First-principles data

CdBiS₂Cl (Pnma), biaxially strained by -3% in the (100) plane by GGA-PBEsol -> cell parameter a 9.749 angstrom, lattice parameter b 3.836 angstrom, length of lattice vector c 12.14 angstrom, density 6.157 g/cm3, average nearest-neighbor distance 2.612 angstrom, shortest Cl nearest-neighbour distance 2.638 angstrom; vs expt.: CdBiS2Cl (Pnma): a = 9.541, b = 3.97, c = 12.545 Å (293 K, diffraction, on the paper's own axes)
LiOsO₃ (R3̄c), biaxially strained by +3% in the (0001) plane by RPBE -> N(E) within ~0.2 eV of EF 0.520 states/eV per atom
B₂NP (R3m), biaxially strained by +1.5% in the (0001) plane by GGA-PBE (remark: without LO-TO splitting) -> maximum zone-center phonon frequency (no LO-TO splitting) 960 cm^-1
Cs₅Cd₂As₃ (I4/mmm) by PET-OMat-S (machine-learned potential) -> elastic stiffness constant C44 7.94 GPa, ν_VRH 0.311